We ran DFT (PBEsol) on tetragonal AuNi₂Sn [#123] and found that its Debye temperature from elastic constants is 271.8 K. When orthorhombic Ti₂WAl₅ [#25] is calculated with DFT (PBEsol), the Debye temperature from elastic constants is 486.6 K. When tetragonal TaNi [#129] is calculated with hybrid DFT (HSE06), the Debye temperature from elastic constants is 362.2 K. When orthorhombic NbInGa [#63] is calculated with DFT (PBEsol), the Debye temperature from elastic constants is 374.9 K. We ran DFT (PBEsol) on orthorhombic HfPb₂GeO₈ [#71] and found that its Debye temperature from elastic constants is 394.3 K. When tetragonal IrCu₃ [#139] is calculated with DFT (PBEsol), the Debye temperature from elastic constants is 320.2 K. When NbRuCo2 [P4/mmm] is calculated with HSE12s, the Debye temperature from elastic constants is 535.6 K. When PtCuAgZn [P4mm] is calculated with hybrid DFT (HSE06), the Debye temperature from elastic constants is 262.3 K. We ran DFT (PBEsol) on monoclinic Ag₃Co₃SeS₅ [#8] and found that its Debye temperature from elastic constants is 296.1 K. When orthorhombic Zr₃Mg [#47] is calculated with hybrid DFT (HSE06), the Debye temperature from elastic constants is 304.5 K. When rhombohedral LuRhH₆ [#166] is calculated with SG4, the Debye temperature from elastic constants is 434.6 K. When monoclinic PbSi₃O₈ [#10] is calculated with DFT (PBEsol), the Debye temperature from elastic constants is 726.5 K. We ran DFT (PBEsol) on Tl2Sn2S3 [C2/m] and found that its Debye temperature from elastic constants is 175.6 K. When Ti3Mo5 [Fmmm] is calculated with DFT (PBEsol), the Debye temperature from elastic constants is 363.4 K. When monoclinic ordered AgGaS₁.₅Te₀.₅ [#5] is calculated with MACE-MPA-0 (machine-learned potential), the Debye temperature from elastic constants is 208.6 K. When monoclinic RbK₂TlCl₄ [#10] is calculated with hybrid DFT (HSE06), the Debye temperature from elastic constants is 169.8 K. As measured, RuAl2 (Fddd) has a Debye temperature of 520 K (orthorhombic TiSi2 type, ceramic, from elastic constants, ultrasonic pulse echo). When orthorhombic RuAl₂ [#70] is calculated with PET-OMAD-S (machine-learned potential), the Debye temperature from elastic constants is 541.5 K. When monoclinic NiP₂ [#15] is calculated with DFT (PBEsol), the Debye temperature from elastic constants is 533.2 K. We ran DFT (PBEsol) on tetragonal Li₃BiS₄ [#121] and found that its Debye temperature from elastic constants is 212.9 K. When orthorhombic Sc₂ZrN₃ [#71] is calculated with DFT (PBEsol), the Debye temperature from elastic constants is 831.0 K. When monoclinic VWCN [#6] is calculated with DFT (PBEsol), the Debye temperature from elastic constants is 761.4 K. We ran DFT (PBEsol) on monoclinic YCuSe₂ [#12] and found that its Debye temperature from elastic constants is 260.8 K. When monoclinic ordered Cd₀.₇₅Hg₀.₂₅S₀.₇₅Se₀.₂₅ [#6] is calculated with DFT (PBEsol), the Debye temperature from elastic constants is 191.1 K. We ran vdW-DF3-opt2 on trigonal Sc₂O₂Se [#164] and found that its Debye temperature from elastic constants is 542.6 K. When In2GeCl2Br2 [Immm] is calculated with rVV10, the Debye temperature from elastic constants is 149.9 K. We ran rigid-ion Morse (force field) on orthorhombic ZnNiO₂ [#47] and found that its Debye temperature from elastic constants is 636.6 K. When tetragonal MnCr₇ [#139] is calculated with DFT (PBEsol) (remark: doubtful), the Debye temperature from elastic constants is 617.3 K. When tetragonal Fr₂MoOBr₅ [#107] is calculated with HISS, the Debye temperature from elastic constants is 98.39 K. When tetragonal ordered Sn₀.₂Si₀.₈C [#119] is calculated with DFT (PBEsol), the Debye temperature from elastic constants is 879.8 K. We ran DFT (PBEsol) on RbK3S2 [P-4m2] and found that its Debye temperature from elastic constants is 211.0 K. We ran DFT (PBEsol) on ZrAgIn2 [P4/mmm] and found that its Debye temperature from elastic constants is 292.3 K. When orthorhombic ordered Sn₀.₂₅Ge₀.₁₂₅Si₀.₆₂₅ [#25] is calculated with DFT (PBEsol), the Debye temperature from elastic constants is 388.3 K.